DFT results

| Compound | Space group | System | lab value | Method | Remark | Result |
|---|---|---|---|---|---|---|
| NbVB₈ | C2/m, monoclinic | at 6 GPa | - | PBEsol | - | density of states within about 0.2 eV of the Fermi level 0.296 states/eV per atom |
| HgZn₃S₂Se₂ | Amm2, orthorhombic | - | - | GW (G₀W₀@r²SCAN) | - | calculated smallest direct gap 1.591 eV |
| IrAu₃ | I4/mmm, tetragonal | on the lattice of IrPt3 | - | r2SCAN | - | mean distance to the nearest neighbour 2.764 Å; mean distance from the Au site to its 12 nearest neighbours 2.768 Å |
| Ta₂IrAl₃ | P6₃/mmc, hexagonal | - | - | mBEEF | - | density of states within about 0.4 eV of the Fermi level 0.483 states/eV per atom |
| IrRu₂ | I4/mmm, tetragonal | - | - | MS0 | - | density of states within about 0.2 eV of the Fermi level 0.891 states/eV per atom; mean Fermi velocity 6.185 10⁵ m/s |
| Sr2AuSb | Amm2 | - | - | B3PW91 | doubtful | calculated band gap 0.45 eV |
| SrHfPd₂Al | I4̄m2, tetragonal | - | - | HSE06 | - | volume 22.0 Å³/atom |
| AgAuPbO₂ | C2/c, monoclinic | - | - | PBEsol | - | formation energy -0.50 eV/atom |
| Ti₂Nb₂Ru | R3̄m, rhombohedral | - | - | MACE-MPA-0 (machine-learned potential) | - | lowest optical phonon at the zone centre (negative if imaginary) 153.2 cm⁻¹ |
| CsRbMgSe₂ | I4̄m2, tetragonal | - | - | vdW-DF3-opt2 | - | hole mass (harmonic mean over directions) 2.763 m_e |
| Zr₃Ti₃CuSe₂ | P6̄2m, hexagonal | - | - | r2SCAN | - | density 6.724 g/cm³; mean distance to the nearest neighbour 2.655 Å; lattice constant a 7.039 Å; lattice constant c 3.677 Å; mean distance from the Cu site to its 6 nearest neighbours 2.504 Å |
| CuZnSn₂O₆ | R3, rhombohedral | - | - | HSE06 | doubtful: the cell's symmetry or starting geometry may have kept it from a lower structure | calculated band gap 0.00 eV |
| gamma-germanium(IV) nitride | Fd3̄m, cubic | +1% uniaxial strain along [001] | - | PBEsol | - | volume 10.0 Å³/atom |
| Zr₃Ti₃CoSe₂ | P6̄2m, hexagonal | - | - | HSE06 | - | density of states within about 0.2 eV of the Fermi level 0.433 states/eV per atom |
| GeSi3 | P-4m2 | - | - | r2SCAN | - | volume 20.7 Å³/atom |
| Al₄TiSnO₁₀ | Amm2, orthorhombic | - | - | PBE0-1/3 | - | calculated band gap 6.82 eV |
| plattnerite (lead(IV) oxide) | - | +1.5% uniaxial strain along [100] | unstrained PbO2 (P42/mnm): volume 13.88 Å³/atom (diffraction) | r2SCAN | - | volume 14.1 Å³/atom |
| BaGa₂Te₄ | P4/nbm, tetragonal | - | - | PET-OMAD-S (machine-learned potential) | - | bulk modulus 23 GPa |
| ZrTaW2Si2 | Fmm2 | - | - | HSE06 | - | elastic Debye temperature 398.4 K |
| SrAl₂Te₄ | Cccm, orthorhombic | - | - | AM05 | - | calculated smallest direct gap 1.662 eV |
| AsTe2 | C2/m | - | - | optB86b-vdW | doubtful: the gap is so narrow that the bands may be crossed or inverted | calculated smallest direct gap 0.047 eV |
| 1T-titanium diselenide | - | - | volume 21.60 Å³/atom (diffraction) | r²SCAN+rVV10 | - | volume 22.0 Å³/atom |
| SnGe₅Si₂ | Cmm2, orthorhombic | +4.5% biaxial strain in the (001) plane | - | LDA | - | volume 24.3 Å³/atom |
| La₂SeF₂Cl₂ | R3̄m, rhombohedral | - | - | PET-MAD-S 1.6+D3(BJ) (machine-learned potential) | - | bulk modulus 48 GPa |